First-principles data

| compound | space group | method | remark | result | observed |
|---|---|---|---|---|---|
| Na2Mn2Si2O7 | P21/c | r2SCAN+U | - | maximum local magnetic moment 4.10 Bohr magnetons; saturation magnetisation μ_0M_s 0.00 T; energy of the lowest non-ferromagnetic order relative to the ferromagnetic state -17 meV per magnetic atom | - |
| intermetallic Fe6AlSn | P4/mmm, no. 123 | r2SCAN meta-GGA | - | maximum local magnetic moment 2.74 Bohr magnetons; saturation magnetisation μ_0M_s 1.71 T; absolute DOS spin polarization at EF 33 %; energy of the lowest non-ferromagnetic order relative to the ferromagnetic state 64 meV per magnetic atom | - |
| neodymium iron germanide (NdFe2Ge2) | I4/mmm, no. 139 | r2SCAN meta-GGA | 4f moments left out | maximum local magnetic moment 2.82 Bohr magnetons; saturation magnetisation μ_0M_s 0.71 T; absolute DOS spin polarization at EF 28 %; energy of the lowest non-ferromagnetic order relative to the ferromagnetic state 22 meV per magnetic atom | saturation moment per atom 0.64 μB (in a saturating field, along c, 2 K, SQUID magnetisation at 55 kOe) |
| gadolinium iron germanide (GdFe2Ge2) | I4/mmm, no. 139 | r2SCAN meta-GGA | the magnetic order is undecided | maximum local magnetic moment 7.07 Bohr magnetons; saturation magnetisation μ_0M_s 1.71 T; absolute DOS spin polarization at EF 5 %; energy of the lowest non-ferromagnetic order relative to the ferromagnetic state 3 meV per magnetic atom | - |
| Ba16Mn7SnO32 | C2/m | r2SCAN+U | the magnetic order is undecided | maximum local magnetic moment 2.64 Bohr magnetons; saturation magnetisation μ_0M_s 0.04 T; energy of the lowest non-ferromagnetic order relative to the ferromagnetic state -23 meV per magnetic atom | - |
| intermetallic Y3Zn2Al3 | Cmcm, no. 63 | r2SCAN meta-GGA | - | maximum local magnetic moment 0.14 Bohr magnetons; saturation magnetisation μ_0M_s 0.05 T; absolute DOS spin polarization at EF 35 % | - |
| iron cobalt silicide (FeCoSi2) | P2_1, no. 4 | r2SCAN meta-GGA | - | maximum local magnetic moment 0.74 Bohr magnetons; saturation magnetisation μ_0M_s 0.28 T; absolute DOS spin polarization at EF 43 %; energy of the lowest non-ferromagnetic order relative to the ferromagnetic state 24 meV per magnetic atom | - |
| uranium hafnium nitride (UHfN2) | I4_1/amd, no. 141 | r2SCAN meta-GGA | the magnetic order is undecided | maximum local magnetic moment 1.32 Bohr magnetons; saturation magnetisation μ_0M_s 0.39 T; absolute DOS spin polarization at EF 7 %; energy of the lowest non-ferromagnetic order relative to the ferromagnetic state 1 meV per magnetic atom | - |
| lithium nickel niobium oxide (Li5NiNb6O18) | P1, no. 1 | r2SCAN meta-GGA | - | maximum local magnetic moment 1.51 Bohr magnetons; saturation magnetisation μ_0M_s 0.04 T; absolute DOS spin polarization at EF 97 %; energy of the lowest non-ferromagnetic order relative to the ferromagnetic state 13 meV per magnetic atom | - |
| Ag16Cd8RhSi7O32 | P1 | r2SCANh | the magnetic order is undecided | maximum local magnetic moment 0.44 Bohr magnetons; saturation magnetisation μ_0M_s 0.01 T | - |
| hafnium niobium oxide (Hf15NbO32) | P1, no. 1 | r2SCAN meta-GGA | the magnetic order is undecided | maximum local magnetic moment 0.47 Bohr magnetons; saturation magnetisation μ_0M_s 0.02 T; energy of the lowest non-ferromagnetic order relative to the ferromagnetic state 0.0 meV per magnetic atom | - |
| vanadium nickel germanide (VNi47Ge16) | I4/mmm, no. 139 | r2SCAN meta-GGA | - | maximum local magnetic moment 1.13 Bohr magnetons; saturation magnetisation μ_0M_s 0.06 T; absolute DOS spin polarization at EF 7 %; energy of the lowest non-ferromagnetic order relative to the ferromagnetic state 5 meV per magnetic atom | - |